C6H3Cl2NO2 (P21/m): theory against experiment

### Volume
| source | value | notes |
|---|---|---|
| r2SCAN+D3(BJ) | 12.47 Å³/atom | calculated |
| PET-OMat-S+D3(BJ) (machine-learned potential) | 12.58 Å³/atom | calculated |
| r2SCAN+D4 | 12.57 Å³/atom | calculated |
| HSE06+D3(BJ) | 12.95 Å³/atom | calculated |
| rVV10 | 12.35 Å³/atom | calculated |
| experiment | 13.26 Å³/atom | 293 K, diffraction |